Crystal; Space group; System; Functional; Remark; Result; experiment
YZr2Pt2Rh; I4mm, tetragonal; -; vdW-DF2; doubtful: the cell and its end members may not have kept one structure; energy of mixing from YZr2Rh3 and YZr2Pt3 in the P4/mmm structure -0.559 meV/atom; -
SrGa5; P6/mmm; -; DFT-PBEsol; -; bulk modulus 49 GPa; -
LuVO4; P2/c, monoclinic; -; DFT-PBEsol; -; "lowest optical phonon at the zone centre (negative if imaginary) 89.10 cm⁻¹; mean electronic relative permittivity 6.159; long-wavelength refractive index (mean over directions) 2.482"; -
ordered Cd0.5Hg0.5S0.5Te0.5; R3m, rhombohedral; -2.4% isotropic strain within the (10-10) plane; rev-vdW-DF2; -; "energy relative to the unstrained cell 6.002 meV/atom; mean in-plane stress, positive in tension -1.345 GPa"; -
In6N3PAs2; P31m, trigonal; under 2 GPa; DFT-HSE06; -; volume 20.5 Å³/atom; -
ZnSnF6; R-3; +3% biaxial strain in the (0001) plane; DFT-r2SCAN; doubtful: two programs disagree under PBEsol; lattice constant a 5.293 Å; unstrained ZnSnF6 (R-3): a = 5.216, c = 13.801 Å (diffraction)
SnO2; P3221; -; DFT-PBEsol; -; static dielectric constant 8.2; SnO2 (P42/mnm): static permittivity = 12.6
AgAlSiS4; I-4; -; DFT-PBEsol; -; "elastic constant C13 39.17 GPa; elastic constant C33 62.73 GPa; elastic constant C44 28.20 GPa; Poisson's ratio (Hill average) 0.300; longitudinal speed of sound in a polycrystal 4.619 km/s; transverse speed of sound in a polycrystal 2.471 km/s"; -